Simulation summary

Ti2GaSb3 [P-4m2, #115] by OFR2 -> enthalpy of formation -0.42 eV per atom
CaIn2S3O [Cm, #8] by HSE06 hybrid DFT (remark: doubtful) -> mh* (harmonic average over directions) 0.652 mₑ
Sn2SiC [P3m1, #156] by HSE06 hybrid DFT -> V/N 21.2 A^3/atom
η-AuSn4 [Ccce, #68], +0.8% uniaxial deformation along [100] by PET-OMAD-S (machine-learned potential) -> V/N 24.9 A^3/atom [measured: unstrained AuSn4 (Aea2): volume = 24.84 Å³/atom (diffraction)]